First-principles data

| formula | space group | method | result | lab value |
|---|---|---|---|---|
| BaSe2 | C2/c, No. 15 | r2SCAN+rVV10 | mean atomic volume 33.0 Å^3/atom | volume 33.10 Å³/atom (diffraction) |
| CoMnN2 | R3m | r2SCAN | magnetic moment 0.00 μ_B/atom | - |
| PaIr2Ga | P63/mmc, No. 194 | r2SCAN | formation energy -0.82 eV atom⁻¹ | - |
| LiBO2 | I-42d, No. 122 | G₀W₀@r2SCAN | smallest direct energy gap from single-shot GW with r²SCAN orbitals and eigenvalues 10.92 eV; minimum direct gap minus fundamental gap from G0W0 on top of r2SCAN 0.09 eV | LiBO2 (P21/c): optical gap 7.56 eV (vacuum-UV transmission cutoff) |
| AgBiSe2 | P-3m1 | HSE06 | calculated smallest valence-to-conduction band separation at the same k-point 1.37 eV | - |
| α-WO3 | P4/ncc, No. 130 | HSE06 | calculated smallest valence-to-conduction band separation at the same k-point 2.38 eV | WO3 (P21/c): smallest direct gap 3.5 eV (direct optical gap, photoelectrochemical) |
| K3Sc(O2)3 | R-3c, No. 167 | r2SCAN | crystal density 2.41 g/cm3; signed distance to the hull of all other phases (positive above) 215 meV/atom; E_coh per atom 3.92 eV atom⁻¹ | - |
| Bi2NiCrO6 | R3, No. 146 | r2SCAN+U | largest atom-resolved magnetic moment 2.13 μB; spontaneous magnetization 0.39 T; abs(P(E_F)) 100 %; energetic preference for ferromagnetism over the lowest-lying alternative ordering 9 meV per magnetic atom | - |
| LiAg2SbS3 | Cc, No. 9 | r2SCAN+rVV10 | mean atomic volume 22.0 Å^3/atom | - |
| MnNiP | Pnma, No. 62 | r2SCAN | formation energy -0.64 eV atom⁻¹ | - |
| Ti6AlSi | P-6m2, No. 187 | r2SCAN | mean atomic volume 16.0 Å^3/atom | - |
| Co2ClF3 | R-3m, No. 166 | r2SCAN+U | mean atomic volume 15.5 Å^3/atom | - |
| Ba2PbThO6 | Fm-3m, No. 225 | r2SCAN | mean atomic volume 17.3 Å^3/atom | - |
| (SOCl2)2(Cl2) | P-1, No. 2 | r2SCAN+D4 | calculated smallest valence-to-conduction band separation at the same k-point 3.13 eV | - |
| K2BaWO5 | Imm2, No. 44 | r2SCAN | formation energy -2.48 eV atom⁻¹ | - |
| BaSrScOsO6 | F-43m, No. 216 | r2SCANh | spontaneous magnetization 0.00 T | - |
| TlBiP2S6 | P21, No. 4 | PBE | crystal density 4.26 g/cm3; signed distance to the hull of all other phases (positive above) -7 meV/atom; E_coh per atom 3.34 eV atom⁻¹ | - |
| monoclinic Li3InCl6 | C2/m | r2SCAN+rVV10 | formation energy -1.84 eV atom⁻¹ | - |
| Nb5Be2Si | I4/mcm | r2SCAN | mean atomic volume 15.1 Å^3/atom | - |
| CeAgPO | R-3m, No. 166 | HSE06 | calculated E_gap 1.06 eV | - |
| CaTiN2 | Pmmn, No. 59 | evGW0 | calculated E_gap 2.22 eV | - |
| FeVF6 | R-3, No. 148 | r2SCAN | largest atom-resolved magnetic moment 3.96 μB; spontaneous magnetization 0.35 T; energetic preference for ferromagnetism over the lowest-lying alternative ordering 32 meV per magnetic atom | - |
| LiNiF4 | P-421m, No. 113 | HSE06 | calculated smallest valence-to-conduction band separation at the same k-point 3.69 eV; crystal density 3.74 g/cm3 | - |
| Heusler Co2FeGa | - | r2SCAN | largest atom-resolved magnetic moment 2.95 μB; spontaneous magnetization 1.32 T; abs(P(E_F)) 6 % | saturation moment per atom 1.292 μB |